Crystal	Symmetry	Functional	Remark	Result	experimental value
Ge2MnNdZn	I-4m2	r2SCAN meta-GGA	4f moments left out; the magnetic order is undecided	maximum local magnetic moment 3.61 μB; magnetization 0.44 T; magnitude of the spin polarisation of the Fermi-level density of states 26 %; energy gain of the FM state over the most stable alternative spin configuration 2 meV per magnetic atom	-
MnO2Rb	Pmn21	r2SCAN+U+rVV10	-	maximum local magnetic moment 3.32 μB; magnetization 0.00 T; energy gain of the FM state over the most stable alternative spin configuration -38 meV per magnetic atom	-
Br2Cl4MoTi	C2	r2SCAN+U+rVV10	-	maximum local magnetic moment 2.16 μB; energy gain of the FM state over the most stable alternative spin configuration -13 meV per magnetic atom	-
GdPt7	Fm-3m	DFT (PBE)	-	maximum local magnetic moment 6.91 μB; magnetization 0.61 T; magnitude of the spin polarisation of the Fermi-level density of states 1 %; energy gain of the FM state over the most stable alternative spin configuration 2 meV per magnetic atom	-
Co3Pt	I4/mmm	r2SCAN meta-GGA	-	maximum local magnetic moment 2.10 μB; magnetization 1.50 T; magnitude of the spin polarisation of the Fermi-level density of states 69 %; energy gain of the FM state over the most stable alternative spin configuration 60 meV per magnetic atom	Co3Pt (phase not stated): saturation magnetisation = 1.382 T (chemically ordered)
Lu2Fe2Ga2C	C2/m	r2SCAN meta-GGA	-	maximum local magnetic moment 2.23 μB; magnetization 0.00 T; magnitude of the spin polarisation of the Fermi-level density of states 0.0 %; energy gain of the FM state over the most stable alternative spin configuration -106 meV per magnetic atom	-
Cl6MnZr2	P3m1	r2SCAN+U	-	maximum local magnetic moment 4.45 μB; magnetization 0.00 T; energy gain of the FM state over the most stable alternative spin configuration -9 meV per magnetic atom	-
Zr2Ti2As3	I213	r2SCAN meta-GGA	the magnetic order is undecided	maximum local magnetic moment 0.15 μB; magnetization 0.03 T; magnitude of the spin polarisation of the Fermi-level density of states 20 %; energy gain of the FM state over the most stable alternative spin configuration 0.0 meV per magnetic atom	-
Ac2BaCu2O6	I4/mmm	r2SCAN meta-GGA	-	maximum local magnetic moment 0.49 μB; magnetization 0.00 T; energy gain of the FM state over the most stable alternative spin configuration -67 meV per magnetic atom	-
Hf2N4UZr	P-3m1	r2SCAN meta-GGA	-	maximum local magnetic moment 1.67 μB; magnetization 0.25 T; magnitude of the spin polarisation of the Fermi-level density of states 56 %; energy gain of the FM state over the most stable alternative spin configuration 10 meV per magnetic atom	-
TlCrO2	R-3m	r2SCAN+rVV10	-	maximum local magnetic moment 2.37 μB; magnetization 0.64 T; magnitude of the spin polarisation of the Fermi-level density of states 77 %; energy gain of the FM state over the most stable alternative spin configuration 4.1 meV per magnetic atom	-
MnO6Sr2Ta	I4/m	DFT (PBE)	-	maximum local magnetic moment 3.11 μB; magnetization 0.00 T; energy gain of the FM state over the most stable alternative spin configuration -14 meV per magnetic atom	-
Ca4LiMnO12Ru2	P21/c	r2SCAN+U	the magnetic order is undecided	maximum local magnetic moment 2.55 μB; magnetization 0.11 T; magnitude of the spin polarisation of the Fermi-level density of states 100 %; energy gain of the FM state over the most stable alternative spin configuration -19 meV per magnetic atom	-
UAsTe	I4/mmm	DFT (PBE)	-	maximum local magnetic moment 2.02 μB; magnetization 0.00 T; magnitude of the spin polarisation of the Fermi-level density of states 0.0 %; energy gain of the FM state over the most stable alternative spin configuration -8 meV per magnetic atom	ordered moment = 1.29 μB (for U, neutron diffraction), saturation moment per atom = 0.43 μB (magnetization)
UPtGe	Imm2	r2SCAN meta-GGA	-	maximum local magnetic moment 2.34 μB; magnetization 0.00 T; magnitude of the spin polarisation of the Fermi-level density of states 0.0 %; energy gain of the FM state over the most stable alternative spin configuration -61 meV per magnetic atom	-
B2FeRuTi2	Pmn21	DFT (PBEsol)	-	maximum local magnetic moment 0.91 μB; magnetization 0.00 T; magnitude of the spin polarisation of the Fermi-level density of states 0.0 %; energy gain of the FM state over the most stable alternative spin configuration -7 meV per magnetic atom	-
Cl2GdLaO2	P4mm	r2SCAN meta-GGA	-	maximum local magnetic moment 6.86 μB; magnetization 0.00 T; energy gain of the FM state over the most stable alternative spin configuration -1 meV per magnetic atom	-
VW2O6	P42/mnm	r2SCAN+U	-	maximum local magnetic moment 1.61 μB; magnetization 0.58 T; energy gain of the FM state over the most stable alternative spin configuration 8.7 meV per magnetic atom	-
La2CoMnO6	C2/m	r2SCAN+U	-	maximum local magnetic moment 2.76 μB; magnetization 0.59 T; energy gain of the FM state over the most stable alternative spin configuration 26 meV per magnetic atom	La2CoMnO6 (P21/c): saturation moment per atom = 0.568 μB (powder, 5 K, vibrating-sample magnetometry at 5 T)
Li2MnI4	I-42m	r2SCAN+U	the magnetic order is undecided	maximum local magnetic moment 4.54 μB; magnetization 0.23 T; energy gain of the FM state over the most stable alternative spin configuration 0.0 meV per magnetic atom	-
RbTe2V	R-3m	DFT (PBE)	-	maximum local magnetic moment 2.09 μB; magnetization 0.19 T; magnitude of the spin polarisation of the Fermi-level density of states 100 %; energy gain of the FM state over the most stable alternative spin configuration 1 meV per magnetic atom	-
FeLi2Se2	Ibam	r2SCAN+rVV10	-	maximum local magnetic moment 3.28 μB; magnetization 0.00 T; energy gain of the FM state over the most stable alternative spin configuration -31 meV per magnetic atom	-
SrCoN	Cmcm	r2SCAN meta-GGA	-	maximum local magnetic moment 1.51 μB; magnetization 0.00 T; magnitude of the spin polarisation of the Fermi-level density of states 0.0 %; energy gain of the FM state over the most stable alternative spin configuration -4 meV per magnetic atom	-
Cl6GdLiRb2	Fm-3m	r2SCAN+rVV10	the magnetic order is undecided	maximum local magnetic moment 6.94 μB; magnetization 0.30 T; energy gain of the FM state over the most stable alternative spin configuration 0.0 meV per magnetic atom	-
NaMn2AsO6	R3	r2SCAN meta-GGA	-	maximum local magnetic moment 4.06 μB; magnetization 0.22 T; energy gain of the FM state over the most stable alternative spin configuration -43 meV per magnetic atom	-
CuF3Fr	C2/c	r2SCAN meta-GGA	the magnetic order is undecided	maximum local magnetic moment 0.75 μB; magnetization 0.12 T; energy gain of the FM state over the most stable alternative spin configuration 0.0 meV per magnetic atom	-
FeCoAl5	Cm	r2SCAN meta-GGA	-	maximum local magnetic moment 1.47 μB; magnetization 0.00 T; magnitude of the spin polarisation of the Fermi-level density of states 0.0 %; energy gain of the FM state over the most stable alternative spin configuration -88 meV per magnetic atom	-
FeTaSe3	P21/m	r2SCAN+rVV10	-	maximum local magnetic moment 2.70 μB; magnetization 0.00 T; magnitude of the spin polarisation of the Fermi-level density of states 0.0 %; energy gain of the FM state over the most stable alternative spin configuration -140 meV per magnetic atom	-
F15ScV2Zr2	R3c	r2SCAN+U	the magnetic order is undecided	maximum local magnetic moment 2.25 μB; magnetization 0.00 T; energy gain of the FM state over the most stable alternative spin configuration -1.6 meV per magnetic atom	-
F6LiNiSr	Cc	r2SCAN+U	the magnetic order is undecided	maximum local magnetic moment 0.90 μB; magnetization 0.10 T; energy gain of the FM state over the most stable alternative spin configuration 0.0 meV per magnetic atom	-
Br7Mo2Rb	C2	r2SCAN+rVV10	-	maximum local magnetic moment 2.11 μB; magnetization 0.24 T	-
CaCu5-type Co5Y	-	DFT (PBE)	-	maximum local magnetic moment 1.59 μB; magnetization 1.00 T; magnitude of the spin polarisation of the Fermi-level density of states 81 %; energy gain of the FM state over the most stable alternative spin configuration 61 meV per magnetic atom	ordered moment = 1.48 μB (for Co, 290 K, neutron powder diffraction), saturation magnetisation = 1.095 T (CaCu5 type)